formula & space group & case & functional & remark & calculated energy gap [eV] & measured \\
\hline
Ca4Se3 (10-11) & R-3m, no. 166 & t_film = 3.5 Å & DFT-r2SCAN & - & 0.00 & - \\
CsKCd2P2 & P-3m1 & (11-20) surface, 8.8 Å film & DFT-HSE06 & - & 1.65 & - \\
Ti2CO (110) & I4_1/amd, no. 141 & t_film = 7.5 Å & DFT-HSE06 & - & 0.00 & - \\
Ba2Mg2As2O & I4/mmm, no. 139 & - & DFT-HSE06 & - & 0.93 & - \\
Mo2Co3Si4 (010) & Imm2, no. 44 & t_film = 17.3 Å & DFT-PBEsol & - & 0.00 & - \\
Y2IrSi2 & C2/m & (010) surface, 6.3 Å film & DFT-r2SCAN & - & 0.00 & - \\
IrNi2 (001) & I4/mmm, no. 139 & t_film = 15.4 Å & DFT-HSE06 & - & 0.00 & - \\
LaFeSi2 (001) & Cmcm, no. 63 & t_film = 6.0 Å & PBEsol+DMFT & - & 0.00 & - \\
FeSb2O6 & - & film with its surfaces parallel to the (100) planes, ≈9 Å thick, O → S substitution at the outermost O sites & HISS & doubtful: the run may have ended in a false, metastable or unconverged electronic or spin state & 0.43 & - \\
Ti5Si & R32, no. 155 & - & DFT-HSE06 & - & 0.00 & - \\
LiO & P-6m2 & (11-20) surface, 4.7 Å film & DFT-HSE06 & - & 3.44 & bulk LiO (P63/mmc): optical gap = 3.0 eV (powder, 295 K, UV/Vis diffuse reflectance) \\
In2BPAs2 (100) & Imm2, no. 44 & t_film = 7.6 Å & DFT-HSE06 & - & 0.45 & - \\
Rh2O3(II)-type indium(III) oxide (010) & - & t_film = 5.5 Å & DFT-r2SCAN & - & 1.03 & bulk In2O3 (Ia-3): band gap = 2.8 eV (indirect) \\
Zr2IrP (010) & P2_1/m, no. 11 & t_film = 3.8 Å & SG4 & - & 0.00 & - \\
Hf2SnSe6 & C2/m, no. 12 & two-dimensional (2D) nanosheet, 2L & HSE06+D3 & - & 1.05 & - \\
Al2GeTe (110) & I-42d, no. 122 & t_film = 14.8 Å & DFT-HSE06 & - & 1.00 & - \\